First-principles data

crystal  space group  system  observed  method  remark  result
ordered Sc₀.₈Al₀.₂N  R3̄m  neutral nitrogen vacancy defect (site 2 of 3), 40-atom cell, from the pure elements  -  PET-OMat-S (machine-learned potential)  -  formation energy E_f 3.79 eV
Au₂Al  -  film, in (001) orientation,, about 9 Å thick, with Ga for the outermost Au  -  GGA-PBE  doubtful  electron work function 4.34 eV
GaBAsSb(112̄0)  R3m  3.8 Å film  -  LDA  -  surface formation energy 0.75 J m-2
Ba₃Mo₂O₇  I4/mmm  -  -  GGA-PBEsol  -  lattice parameter a 4.029 Å; cell length c 21.31 Å
CoNiSi4  P4/mmm  (101) surface, 12.3 Å film  -  revPBE  -  electron work function 4.78 eV
CoCuAl3  P3m1  (11-20) surface, 6.1 Å film  -  LDA  doubtful: it includes the strain energy of another functional's geometry  surface formation energy 1.86 J m-2
L12 TiPd₃  Pm3̄m  -  volume 13.94 Å³/atom (diffraction)  MEAM (force field)  -  V/N 14.9 Å³/atom
CaZnCu₄O₆  Pmm2  -  -  r²SCAN  -  near-Fermi-level density of states (DOS, window half-width ≈ 0.4 eV) 0.323 states/eV per atom